akatoreite (Mn9Al2Si8O24(OH)8): calculated and measured properties

Volume
- calculated, r2SCAN+U: 10.43 Å³/atom
- calculated, r2SCAN+U+rVV10: 10.3 Å³/atom
- lab: 10.39 Å³/atom (diffraction)

Density
- calculated, r2SCAN+U: 3.49 g/cm³
- calculated, r2SCAN+U+rVV10: 3.53 g/cm³
- lab: 3.48 g/cm³ (akatoreite, measured specific gravity)